DFT results

r2SCAN gives Ti2WPd [Fm-3m, #225] a volume of 15 Å³/atom. r2SCAN+rVV10 gives rock-salt mercury telluride a volume of 28 Å³/atom. Experiment gives HgTe (F-43m) a volume of 34.01 Å³/atom (diffraction). r2SCAN gives Zr3Cu4Si4 [Immm, #71] a volume of 15 Å³/atom. r2SCAN gives Ti4WC5 [C2/m, #12] a volume of 10 Å³/atom. r2SCAN+rVV10 predicts that InGa2Te3 [C2/m, #12] has a volume of 32 Å³/atom. HSE06+D3 gives Ba3PbBr4F4 [P4mm, #99] a volume of 24 Å³/atom. r2SCAN predicts that KTeS3 [P-1] has a volume of 30 Å³/atom. r2SCAN predicts that LaRh6GaGe3 [P-6m2, #187] has a volume of 16 Å³/atom. r2SCAN gives CaLaCu4 [Imm2, #44] a volume of 19 Å³/atom. r2SCAN+rVV10 gives HgCdSn2Sb4 [I-4] a volume of 34 Å³/atom. r2SCAN gives LaSc2Cu9 [R-3m, #166] a volume of 15 Å³/atom. r2SCAN gives NaGaO2 (sodium gallate) [R-3m, #166] a volume of 10 Å³/atom. When NaGaO2 (Pna21) is measured, the volume is 13.12 Å³/atom (diffraction). HSE06 predicts that PbW2O8 [P2/c, #13] has a volume of 13 Å³/atom. r2SCAN predicts that high-temperature V3O5 [C2/c] has a volume of 10 Å³/atom. Measurements on it find a volume of 10.17 Å³/atom (diffraction). r2SCAN+rVV10 gives CaSnF6 [Fm-3m, #225] a volume of 19 Å³/atom. r2SCAN gives K2TlGdI6 [C2] a volume of 49 Å³/atom. r2SCAN+rVV10 gives Li2Tl2SnTe4 [Fmm2, #42] a volume of 30 Å³/atom. r2SCAN+rVV10 predicts that Ra3Sb4 [Fdd2, #43] has a volume of 43 Å³/atom. r2SCAN predicts that Ti5Al3 [I4/mcm, #140] has a volume of 17 Å³/atom. r2SCAN predicts that Cd31TiO16Te16 [C2] has a volume of 24 Å³/atom. r2SCAN gives NaLa2Rh3PdGe3 [P-4m2, #115] a volume of 19 Å³/atom. HSE06+D3 predicts that sphalerite (zinc sulfide) has a volume of 19 Å³/atom. Experimentally, ZnS (F-43m) has a volume of 19.09 Å³/atom (diffraction). r2SCAN predicts that Fe3AlC [R-3m, #166] has a volume of 11 Å³/atom. r2SCAN gives K16Na16ZrO3(TeO3)15 [P3, #143] a volume of 18 Å³/atom.